Calculated properties

Within DFT (PBEsol), Au1 Ir2 Ta2 [No. 127] is found to have a K0 of 250 GPa.
Within PET-OMat-S (machine-learned potential), Co6 Ga1 Ge1 Nb4 [No. 187] is found to have a K0 of 189 GPa.
Within MACE-MPA-0 (machine-learned potential), MgLa2FeSeS5 [P1] is found to have a K0 of 59 GPa.
Within DFT (PBEsol), Au7Cd2Ga2 [C2/m] is found to have a K0 of 106 GPa.
Within MACE-MPA-0 (machine-learned potential), Au1 Nb1 Ru1 [No. 63] is found to have a K0 of 179 GPa.
Experiment gives ZnSnSb2 (I-42d) a bulk modulus of 52.6 GPa (polycrystal, from pulse-echo speeds of sound extrapolated to zero porosity). chalcopyrite zinc tin antimonide was studied in GAM, where its K0 equals 33 GPa.
Within MACE-MPA-0 (machine-learned potential), Y2Co2In [C2/c] is found to have a K0 of 74 GPa.
Within DFT (PBEsol), Ba1 Ge1 Li2 O4 [No. 121] is found to have a K0 of 83 GPa.
S3 Sc2 Y1 [No. 164] was studied in DFT (PBEsol), where its K0 equals 107 GPa.
Within PET-OMat-S (machine-learned potential), Bi6 Ce2 La1 Sn3 [No. 12] is found to have a K0 of 53 GPa.
ordered CdGeP₀.₅Sb₁.₅ [No. 5] was studied in PET-OMAD-S (machine-learned potential), where its K0 equals 51 GPa.
Within DFT (PBEsol), O8 Sn1 Zn6 [No. 225] is found to have a K0 of 152 GPa.
Within PET-OMat-S+D3(BJ) (machine-learned potential), Ga2 Ge1 Te1 [No. 122] is found to have a K0 of 49 GPa.
SrCa2Au3 [P4/mmm] was studied in PET-MAD-S 1.6 (machine-learned potential), where its K0 equals 49 GPa.
Au2 P1 Sr1 [No. 119] was studied in SevenNet-0 (machine-learned potential), where its K0 equals 66 GPa.
Within HSE06 hybrid DFT, Pd1 Ru1 Sb1 [No. 216] is found to have a K0 of 168 GPa.